With PET-OMAD-S+D3(BJ) (machine-learned potential), we obtain for TiO2 (titanium(IV) oxide) [P42/mnm] (on the lattice of SnO2) a bulk modulus K of 99 GPa. As measured, unstrained TiO2 (rutile, P42/mnm) has a bulk modulus of 215 GPa.

Calculations on BaSr2O3 [P-3m1] (-1% uniaxial strain along [0001]) with rigid-ion Morse (force field) yield a lowest optical-branch frequency at the BZ center (negative for an imaginary mode) of 90.07 cm^-1.

Calculations on SrPbAsI [Pmm2] (at 1 GPa) with HSE yield a calculated minimum direct band gap of 1.631 eV.

Calculations on NbMo2CrN4 [P2/m] (+3% biaxial strain in the (100) plane, other dimensions held) with LDA (remark: doubtful) yield a DOS within ~0.2 eV of EF of 0.585 states/eV per atom.

Calculations on MgHfZr2 [Pmm2] (at 8 GPa) with GGA-PBEsol yield a volume per atom of 20.1 A^3/atom.

Calculations on cubic barium difluoride (+1.6% uniaxial strain along [111], other dimensions held) with PBE+D3 yield a ΔE vs. the undeformed cell of 1.331 meV per atom and a uniaxial stress (+ tensile, − compressive) of 1.326 GPa.

Calculations on MgCdZn2O4 [P3m1] with SevenNet-l3i5 (machine-learned potential) (remark: without LO-TO splitting) yield a maximum zone-center phonon frequency (no LO-TO splitting) of 568 cm^-1.

Calculations on LaFe3Si2 [P6/mmm] (spins alternating (0001) planes) with r²SCAN yield a DOS within ~0.4 eV of EF of 0.655 states/eV per atom and a maximum site-projected spin moment of 2.290 μ_B.

With GGA-PBE, we obtain for a sheet of BSb a mean nearest-neighbour distance of 2.152 Å, a thickness d from the bottommost to the topmost atom of 0.000 Å, an a-axis length of 3.728 Å and a ⟨dNN⟩ (Sb site, 3-fold coordination) of 2.152 Å.

Calculations on a sheet of VSnSe4 (-2% uniaxial strain in its plane, at right angles to a shortest lattice vector) with r²SCAN (remark: doubtful) yield a spin polarization near EF of 64.35 % and a maximum site-projected spin moment of 1.311 μ_B.

With GGA-PBEsol, we obtain for AgCuN [P63/mmc] (started as P63/mmc) a formation energy from the elements of 0.75 eV/atom.

Calculations on epsilon-VPO5 [Cc] with GGA-PBEsol yield a formation energy from the elements of -2.34 eV/atom. In experiments on VPO5 (phase not stated), the formation enthalpy is -1658.5 kJ/mol, or -2.4556 eV/atom (298 K).

Calculations on Al4P3As [I-42m] with GGA-PBEsol yield a formation energy from the elements of -0.54 eV/atom.

Calculations on black arsenic with LDA yield a volume per atom of 21.0 A^3/atom. In the lab, it shows a volume of 22.43 Å³/atom (diffraction).

With LDA, we obtain for hexagonal InGaO3 [P63/mmc] (-1.5% uniaxial strain along [0001]) a conduction-band effective mass of 0.19 m₀.

Calculations on Fe4Cu13Si4 [F-43m] with GGA-PBE yield a calculated band gap on the k-point mesh, which may exceed the true gap (0 if below 0.1 eV) of 0.00 eV.

With GFN1-xTB (tight binding), we obtain for SiGe [Pmna] (-1% biaxial strain in the (001) plane) a volume per atom of 22.8 A^3/atom.

Calculations on SnGe3S2Se2 [Pm] (+1.6% biaxial strain in the (001) plane, other dimensions held) with HSE06@PBE yield a calculated VBM–CBM gap of 1.39 eV.

With GGA-PBEsol, we obtain for Ti3TlN [Pm-3m] a formation energy from the elements of -0.91 eV/atom.

With GGA-PBE, we obtain for Pt2Ge [Pnma] a formation energy from the elements of -0.34 eV/atom.

With vdW-DF-cx, we obtain for ZnO (zinc monoxide) [P42/mnm] (+2% biaxial strain in the (001) plane) a conduction-band effective mass of 0.16 m₀. Measurements on unstrained ZnO (wurtzite, P63mc) find an electron mass of 0.23 m_e (band mass, high-frequency limit, cyclotron resonance).

Calculations on SrAg2Si2 [I4/mmm] with GGA-PBE yield an a-axis length of 4.418 Å, a c-axis length of 10.52 Å, a ρ of 5.816 g/cc, a mean nearest-neighbour distance of 2.663 Å, a smallest first-neighbour distance of silver of 2.647 Å and a longest Ag bond length in the first coordination shell of 2.647 Å. In the lab, it shows a = 4.383, c = 10.464 Å (X-ray powder diffraction) and a density of 5.94 g/cm³ (ThCr2Si2 type, X-ray density, X-ray diffraction).

With optB88-vdW, we obtain for gamma-InSe [R3m] (+2% uniaxial strain along [0001]) (remark: without LO-TO splitting) a maximum zone-center phonon frequency (no LO-TO splitting) of 216 cm^-1. In experiments on unstrained InSe (gamma (layered), R3m), the highest zone-centre phonon is 227 cm⁻¹ (Raman).

Calculations on Li2Ce [Fd-3m] with SevenNet-l3i5 (machine-learned potential) (remark: without LO-TO splitting) yield a maximum zone-center phonon frequency (no LO-TO splitting) of 421 cm^-1.